Simulation summary

L10 AuCu (P4/mmm), external pressure of 6 GPa by r2SCAN → volume per atom 14 Å3/atom; vs observed: AuCu (P4/mmm) at ambient pressure: volume 14.39 Å³/atom (diffraction)
Zr2RuN (P63/mmc) by AM05 → volume per atom 15 Å3/atom